According to r²SCAN, PbSb2O6 [P-31m] has a net magnetic moment μ of 0.0 μ_B/atom.

According to r²SCAN, ZrNbGe [I4/mmm, tetragonal] has a net magnetic moment μ of 0.0 μ_B/atom.

At the r²SCAN level, TaAl2 [I41/amd] shows a net magnetic moment μ of 0.0 μ_B/atom.

According to r²SCAN, MnNi<sub>5</sub> [Cmmm, orthorhombic] has a net magnetic moment μ of 1.2 μ_B/atom.

At the r²SCAN level, Ba<sub>3</sub>In<sub>2</sub>O<sub>5</sub>Cl<sub>2</sub> [I4/mmm, tetragonal] shows a net magnetic moment μ of 0.0 μ_B/atom.

At the r²SCAN level, Ca<sub>2</sub>Sn<sub>3</sub>O<sub>8</sub> [R-3m, rhombohedral] shows a net magnetic moment μ of 0.0 μ_B/atom.

According to r²SCAN, La<sub>8</sub>PtGe<sub>5</sub> [I-4, tetragonal] has a net magnetic moment μ of 0.0 μ_B/atom.

At the r²SCAN level, Ti<sub>2</sub>CuGa [Fm-3m, cubic] shows a net magnetic moment μ of 0.0 μ_B/atom.

At the r²SCAN level, WSi [P4/nmm, tetragonal] shows a net magnetic moment μ of 0.0 μ_B/atom.

According to r²SCAN, Ti<sub>6</sub>AlGe [P-6m2, hexagonal] has a net magnetic moment μ of 0.0 μ_B/atom.

At the r²SCAN level, TaW [Cmmm, orthorhombic] shows a net magnetic moment μ of 0.0 μ_B/atom.

According to r²SCAN, TbMnSi<sub>2</sub> [Cmcm, orthorhombic] (remark: 4f moments left out; the magnetic order is undecided) has a net magnetic moment μ of 0.0 μ_B/atom.

According to optB86b-vdW, BiGeTe<sub>3</sub> [P-31m, trigonal] has a net magnetic moment μ of 0.0 μ_B/atom.

At the r²SCAN level, ε-Ti<sub>2</sub>N [P4<sub>2</sub>/mnm, tetragonal] shows a net magnetic moment μ of 0.0 μ_B/atom.

According to r²SCAN, ZnIn2SnO6 [R3] has a net magnetic moment μ of 0.0 μ_B/atom.

According to r²SCAN, La<sub>3</sub>GaO<sub>6</sub> [Cmc2<sub>1</sub>, orthorhombic] has a net magnetic moment μ of 0.0 μ_B/atom.

At the r²SCAN level, Zr<sub>2</sub>N [P4<sub>2</sub>/mnm, tetragonal] shows a net magnetic moment μ of 0.0 μ_B/atom.

At the r²SCAN level, Zr2Al [I4/mcm] shows a net magnetic moment μ of 0.0 μ_B/atom.

According to r2SCAN+rVV10, Zn2TeSe [R3m] has a net magnetic moment μ of 0.0 μ_B/atom.

At the r²SCAN level, Rh<sub>3</sub>Pt [I4/mmm, tetragonal] shows a net magnetic moment μ of 0.0 μ_B/atom.

At the r²SCAN level, LaY2Au3 [Cmmm] shows a net magnetic moment μ of 0.0 μ_B/atom.

At the r2SCAN+rVV10 level, Ca<sub>2</sub>(CO<sub>3</sub>)F<sub>2</sub> [Pbcn, orthorhombic] shows a net magnetic moment μ of 0.0 μ_B/atom.

At the r²SCAN level, Hf6Zn6N [Fd-3m] (remark: the magnetic order is undecided) shows a net magnetic moment μ of 0.1 μ_B/atom.

According to r²SCAN, full-Heusler Co<sub>2</sub>FeSi has a net magnetic moment μ of 1.5 μ_B/atom. As measured, it has a saturation moment per atom of 1.492 μB (L2_1 Heusler, 5 K, SQUID magnetometry).